monoclinic Cu4BiAg2O8 (space group #12) by r²SCAN => volume 14.5 Å³ per atom
Rb2CuP (space group Cmcm) by HSE => calculated least direct gap 1.87 eV, calculated band gap with spin-orbit coupling 1.87 eV
orthorhombic GaIrYb (space group #62), (210) surface by r²SCAN (remark: on (210), nearest to Ir) => energy of CH4's fragments side by side in r2SCAN -0.10 eV
Mg2PdO4 (space group Imma) by HSE => calculated band gap 2.47 eV
rhombohedral Ti7C6 (space group #148), (02-21) surface by GGA-PBEsol => surface energy 2.65 J/m²
monoclinic AuSb16F47 (space group #8) by HSE => calculated band gap with spin-orbit coupling 3.17 eV
Sc2HfGeSe6 (space group R-3) by r²SCAN => density 5.32 g/cm³, energy above competing phases 60 meV/atom, cohesive energy 4.78 eV/atom
TlGaCl6 (space group P21212), (001) surface by r2SCAN+rVV10 => semilocal ionisation energy 8.52 eV, semilocal electron affinity 7.20 eV
MAX-phase Hf2GeC, (20-21) surface by r²SCAN => surface energy 1.98 J/m²
rhombohedral AgRb5P2 (space group #166), neutral V_Ag, silver-rich environment by r²SCAN => defect formation energy 1.52 eV
orthorhombic VSbO3 (space group #62) by r2SCAN+rVV10 => net moment 0.40 μB per atom
orthorhombic AgYSe (space group #62), neutral V_Ag by r2SCAN+rVV10 => change of the net moment by a vacancy 0.00 μB
orthorhombic Li2SiTe2Se (space group #36) by the study of doping limits (r2SCAN, against HSE06's band edges) => n-type doping limit below the conduction-band bottom 0.83 eV
monoclinic Mo2V2LiNaO12 (space group #12) by r2SCAN+rVV10 (remark: the magnetic order is undecided) => net moment 0.02 μB per atom
AlSnF7 (space group Imma) by r²SCAN => bulk modulus 38 GPa
LiInHfS4 (space group P4122) by r2SCAN+rVV10 => density 4.74 g/cm³, energy above competing phases 18 meV/atom, cohesive energy 4.72 eV/atom
montroydite (HgO) (space group #62) by r2SCAN+rVV10 => energy of formation -0.45 eV per atom [observed: formation enthalpy -21.7 kcal/mol, or -0.471 eV/atom (montroydite, red form)]
rhombohedral MgSrSbCl (space group #166) by r2SCAN+rVV10, without spin-orbit coupling, averaged at 300 K, over all directions => mean hole mass 1.02 mₑ
MnTi3O6 (space group R3), species: O2 by r²SCAN => energy to give off O2 8.25 eV per molecule, mass that the first step gives off as O2 4.1 %
monoclinic VPdCuO6 (space group #11), neutral v_O, oxygen-rich environment by r²SCAN => defect formation energy 0.01 eV
tetragonal AlTiRu2 (space group #139) by r²SCAN => calculated band gap 0.00 eV
orthorhombic AlLi3GeSe5 (space group #33) by r²SCAN => volume 23.6 Å³ per atom
rhombohedral Hf4NaN5 (space group #166) by r2SCAN+rVV10 => mean surface energy of the equilibrium shape 1.55 J/m², share of the equilibrium shape on its main form of face 65 %, flatness of the equilibrium shape 1.75, elongation of the equilibrium shape 1, sphericity of the equilibrium shape 0.81, formation energy of a 5 nm particle -1.643 eV per atom
Bi2Te3 (space group Fd-3m) by r2SCAN+rVV10 => volume 45.6 Å³ per atom [observed: Bi2Te3 (R-3m): volume 33.87 Å³/atom (diffraction)]